compound  symmetry  system  method  remark  result  expt.
Cs1 K2 O8 P2 Sc1  P-3m1, #164  point defect Sr_K, 1 out of 4  PBEsol  doubtful  net spin moment of the cell 1 μB  -
Ga5 Sc1 Zn1  P4/mmm, #123  neutral point defect B_i, 28-atom cell, μi = μi(pure element)  r2SCAN+SOC  doubtful: it includes the strain energy of another functional's geometry  defect formation energy 1.12 eV  -
rock salt tin telluride  Fm-3m, #225  point defect S_Te, with 12.5% sulfur  r2SCANh  -  computed widest gap near the Fermi level 0.352 eV  undoped SnTe (rock salt, Fm-3m): band gap 0.18 eV
Al2 O1 Y4  -  film with its surfaces parallel to the (100) planes, about 11 Å thick, orientation given in the ordered crystal's axes, with erbium in place of the outermost yttrium  PBEsol  -  net moment 0.27 μB/atom  -
I6 In1 Rb1 Tl1 Y1  R3, #146  -  PBEsol  doubtful  mean electron mass 1.83 m_e  -
Co3 Ir1 Ni2  P3m1, #156  -  r2SCAN  -  density of states within about 0.2 eV of the Fermi level 0.838 states/eV per atom; spin polarisation near the Fermi level -56.07 %; largest spin moment on one atom 2.002 μB  -
inverse perovskite Ba3PbO  Pm-3m  -  PBEsol  -  volume 32.0 Å³/atom  volume 32.54 Å³/atom (diffraction)
Ag5 Sc1 Y4  P4/mmm, #123  (110) slab, t_film = 7.4 Å  HSE06  doubtful: it includes the strain energy of another functional's geometry  surface energy 1.09 J/m2  -
Cd1 Pb3 S4  Pm-3m, #221  -  SCAN+rVV10  -  energy of formation -0.59 eV/atom  -
Ge2 Sc1 Y2  P4/mbm, #127  (100) slab, t_film = 14.5 Å  HSE06  -  computed band gap 0.00 eV  -
C3 Ti2 V1  I4/mmm, #139  -  PBEsol+DMFT  -  largest lasting moment of a d shell in the paramagnet 0.131 μB; largest instantaneous moment of a d shell 1.715 μB; mass enhancement of the quasiparticles 1.117  -
Co1 Fe3 Ni1  P4mm, #99  -  PBEsol  -  bulk modulus 111 GPa  -
filled β-Mn-type Mo3Pd2N  -  (001) slab, t_film = 10.2 Å  HSE06  -  work function 4.23 eV  -
F6 Hg1 Na1 Rb2  I4/m, #87  (100) slab, t_film = 12.3 Å  r2SCAN  -  density of states within about 0.2 eV of the Fermi level 0.819 states/eV per atom  -
Au1 Cr1 Pt6  P4/mmm, #123  -  r2SCAN  -  density of states within about 0.4 eV of the Fermi level 1.049 states/eV per atom; spin polarisation near the Fermi level 26.38 %; largest spin moment on one atom 2.935 μB  -
gupeiite (triiron silicide)  -  point defect Pt_Si, 1 out of 8  SevenNet-0 (machine-learned potential)  -  substitution energy 1.33 eV  -